DFT results

crystal & space group & system & method & remark & result & experiment \\
\hline
wolframite-type ScTaO$_4$ & - & (0 1 0) surface plane & HSE06, as a correction to r2SCAN & - & depth of the HSE06 conduction band minimum below the vacuum level 2.35 eV; HSE06 ionisation potential (IP) 8.18 eV & - \\
CaY2O4 & Pnma & - & a search for surface states (r2SCAN) & - & calculated portion of the bandgap spanned by surface states 0.11 eV; calculated energy by which filled surface states extend into the bandgap 0.05 eV; calculated in-gap extent of unoccupied surface states below the bulk CBM 0.06 eV & - \\
Ti2S3 & C2/m & - & r2SCAN+rVV10 & - & bulk modulus B 88 GPa & - \\
Zr$_5$Si$_3$B & P6$_3$/mcm, no. 193 & - & DFT (r2SCAN) & - & net magnetization 0.00 μ_B/atom & - \\
MgHg$_3$Te$_4$ & I$\bar{4}$2m, no. 121 & - & r2SCAN+rVV10 & - & volume 34.4 A^3/atom & - \\
Mg$_3$Rh$_4$As & I4/mmm, no. 139 & - & DFT (r2SCAN) & - & G 80 GPa; Young's modulus 203 GPa & - \\
SrCaBe$_4$N$_4$ & P$\bar{3}$m1, no. 164 & - & DFT (r2SCAN) & - & net magnetization 0.00 μ_B/atom & - \\
LiMgAs & F-43m & - & DFT (r2SCAN) & - & minimum anti-site pair energy 0.34 eV & - \\
Al$_{27}$P$_{26}$N & F$\bar{4}$3m, no. 216 & - & B3LYP & - & formation energy from the elements -0.95 eV atom⁻¹ & - \\
CdNb2O6 & Pbcn & - & DFT (r2SCAN) & - & density 5.84 g/cm3; formation energy with respect to competing phases -46 meV/atom; cohesive energy 6.05 eV atom⁻¹ & density 5.93 g/cm³ (single crystal, 290 K) \\
SbSiTe3 & R-3 & (0001) surface, against: water & HSE06, as a correction to r2SCAN+rVV10 & - & HSE06 ionisation potential (IP) 4.84 eV; depth of the HSE06 conduction band minimum below the vacuum level 3.92 eV & - \\
NaIn2AsSe2 & I-4m2 & - & r2SCAN+rVV10 & - & bulk modulus B 39 GPa & - \\
Sr$_3$P$_3$N$_7$ & P2/c, no. 13 & - & DFT (r2SCAN) & - & density 4.29 g/cm3; formation energy with respect to competing phases -47 meV/atom; cohesive energy 4.95 eV atom⁻¹ & - \\
Zr3Ti2Ga3 & P63/mcm & (10-11) surface & r2SCAN+rVV10 & - & workfunction 3.66 eV & - \\
SrCaTbBiO6 & P-1 & - & r2SCAN+rVV10 & - & volume 14.3 A^3/atom & - \\
PbTe$_3$ & P2$_1$/m, no. 11 & - & optB86b-vdW & - & interlayer slip barrier per unit area 25.01 meV/Å^2; interlayer slip barrier (harder-to-shear interface if there are two) 25.01 meV/Å^2 & - \\
Mg3SbN & Pm-3m & neutral N vacancy, N-rich & DFT (r2SCAN) & - & formation energy 3.20 eV & - \\
Cs$_4$BaI$_6$ & R$\bar{3}$c, no. 167 & - & DFT (r2SCAN) & - & volume 55.2 A^3/atom & - \\
L12 Pd$_3$Sn & Pm$\bar{3}$m, no. 221 & - & DFT (PBEsol) & - & net magnetization 0.00 μ_B/atom & - \\
As$_2$Te$_2$S & C2/m, no. 12 & - & r2SCAN+rVV10 & - & G 20 GPa; Young's modulus 48 GPa & - \\
BaCu8P4 & I4/m & interstitial Cl & DFT (r2SCAN) & with the framework broken & single-atom chlorine binding energy in the host -1.15 eV & - \\
PbLa$_2$Br$_2$ & P$\bar{3}$m1, no. 164 & (0001) surface plane & r2SCAN+rVV10 & - & surface energy per unit area 0.12 J m⁻² & - \\
chalcopyrite LiInSe$_2$ & - & - & hybrid DFT (HSE06) & - & calculated direct band gap 2.58 eV; calculated band gap including spin-orbit coupling 2.46 eV; density 4.41 g/cm3; formation energy with respect to competing phases -83 meV/atom & LiInSe2 (Pna21): band gap 2.83 eV (298 K), band gap 2.8 eV (295 K, optical absorption); LiInSe2 (orthorhombic, Pna21): density 4.47 g/cm³ \\
Rb$_2$Sn$_3$Br$_8$ & C2/m, no. 12 & - & r2SCAN+rVV10 & - & formation energy from the elements -1.16 eV atom⁻¹ & - \\
HgCd$_2$S$_3$ & Cc, no. 9 & (0 1 0) surface plane & DFT (r2SCAN) & on (010), next to Hg and S & r2SCAN activation energy for dissociation of adsorbed H$_2$ 1.07 eV; ΔE‡_diss from H$_2$(g) (r²SCAN) 1.004 eV; adsorption energy ΔE$_{ads}$ of H$_2$ dissociated into neighboring fragments, calculated with r2SCAN 0.18 eV; DFT-r2SCAN transition-state energy for bond cleavage in H$_2$ 1.00 eV & - \\
quadruple perovskite SrCu$_3$Sn$_4$O$_{12}$ & - & - & r2SCAN+U & - & bulk modulus B 199 GPa & - \\
Hg$_2$Cd$_2$ZnTe$_5$ & I$\bar{4}$m2, no. 119 & Fe interstitial defect & r2SCAN+rVV10 & with one Hg atom pushed out of its site, may include the filling of a band, with the framework broken & single-atom iron binding energy in the host -1.73 eV & - \\
K$_2$Sn$_2$O$_3$ & R$\bar{3}$m, no. 166 & - & HSE06+D3 & - & net magnetization 0.00 μ_B/atom & - \\
CdBe$_2$Se$_3$ & Fdd2, no. 43 & - & hybrid DFT (HSE06) & - & calculated direct band gap 3.38 eV & - \\
AgAl3As2Te2 & P-4m2 & (114) surface & HSE06, as a correction to r2SCAN+rVV10 & - & HSE06 ionisation potential (IP) 5.24 eV; depth of the HSE06 conduction band minimum below the vacuum level 3.70 eV & - \\
BaYIn$_2$ & P4/mmm, no. 123 & - & r2SCAN+rVV10 & - & density 6.03 g/cm3; formation energy with respect to competing phases 23 meV/atom; cohesive energy 3.56 eV atom⁻¹; density of states at the Fermi level 0.61 per eV per atom & - \\
Lu$_8$Y$_7$ScO$_{24}$ & P$\bar{3}$m1, no. 164 & (20$\bar{2}$1) surface plane & DFT (r2SCAN) & - & surface energy per unit area 1.46 J m⁻² & - \\